r2SCAN meta-GGA gives Ge_P in monoclinic ordered CdSiP0.5As1.5 (C2) (substituted fraction x = 1/4) a calculated maximum bandgap in the neighbourhood of the Fermi energy of 0.809 eV and a calculated ε(lowest unoccupied) − ε(highest occupied) of 0.144 eV.
PET-OMAD-S (machine-learned potential) predicts that monoclinic Ba2SrIn2As4 (C2/m) has a V/N of 29.2 Å³ per atom.
As measured, Co2B (I4/mcm) has a net moment of 0.54 μB/atom (at a low temperature, by magnetometry, on a single crystal). r2SCAN meta-GGA predicts that tetragonal Co2B (I4/mmm) has a magnetization M of 0.70 μB per atom.
DFT (PBEsol) predicts that a rhombohedral BaHfAs2(11-20) slab (R-3m) (8.0 Å thick) has a γ_surf of 0.82 J/m2.